DFT results

Cu8Rb3S6 (space group C2/m, No. 12) by r2SCAN meta-GGA => V/N 19.2 Å3/atom [lab value: volume = 19.62 Å³/atom (diffraction)]
SrRbBr3 (space group Cmcm, No. 63) by r2SCAN+rVV10 => V/N 36.0 Å3/atom
Li9SbAs2 (space group I4/mmm) by HSE06 hybrid DFT => V/N 15.2 Å3/atom
KB2H7 (space group Iba2) by r2SCAN meta-GGA => V/N 10.7 Å3/atom
VO (space group Pmmn) by HSE06 hybrid DFT => V/N 9.8 Å3/atom [lab value: VO (Fm-3m): volume = 8.74 Å³/atom (diffraction)]
Np2RbO6 (space group P2_1/m, No. 11) by r2SCAN meta-GGA => V/N 17.4 Å3/atom
Mo5O14Cl2 (space group Cm, No. 8) by r2SCAN+rVV10 => V/N 14.6 Å3/atom
VHO (space group P4/mmm, No. 123) by r2SCAN meta-GGA => V/N 9.4 Å3/atom
BeFe2Si2 (space group I4mm, No. 107) by r2SCAN meta-GGA => V/N 9.8 Å3/atom
BiPbZr4 (space group I4mm, No. 107) by r2SCAN meta-GGA => V/N 23.7 Å3/atom
NaSr3RuO6 (space group R-3c) by r2SCAN meta-GGA => V/N 14.0 Å3/atom [lab value: volume = 13.94 Å³/atom (diffraction)]
Nb6Al2O11 (space group P-3m1, No. 164) by DFT (PBE) => V/N 11.9 Å3/atom
YCu4Sn (space group F-43m) by r2SCAN meta-GGA => V/N 15.7 Å3/atom
BePtSc2 (space group Fm-3m, No. 225) by r2SCAN meta-GGA => V/N 17.0 Å3/atom
RuAsSe (space group P2_13, No. 198) by r2SCAN meta-GGA => V/N 18.0 Å3/atom
NbRe (space group Pm-3m) by DFT (PBE) => V/N 16.4 Å3/atom
LiLaS2O8 (space group P-3m1, No. 164) by r2SCAN meta-GGA => V/N 12.8 Å3/atom
SnYbBa (space group Pnma, No. 62) by DFT (PBE) => V/N 37.7 Å3/atom
GaAgO2 (space group I-42d, No. 122) by HSE06 hybrid DFT => V/N 13.7 Å3/atom [lab value: GaAgO2 (Pna21): volume = 13.59 Å³/atom (293 K, diffraction)]
CrNa3Cl6 (space group P-31c, No. 163) by r2SCAN meta-GGA => V/N 24.1 Å3/atom
NbEu2LaO6 (space group P2_1/c, No. 14) by r2SCAN meta-GGA => V/N 14.8 Å3/atom
La(AsF6)F2 (space group C2/c) by r2SCAN meta-GGA => V/N 18.4 Å3/atom
RhRuRe (space group Cmcm, No. 63) by r2SCAN meta-GGA => V/N 13.9 Å3/atom
Al4CaNa (space group F-43m, No. 216) by DFT (PBE) => V/N 21.2 Å3/atom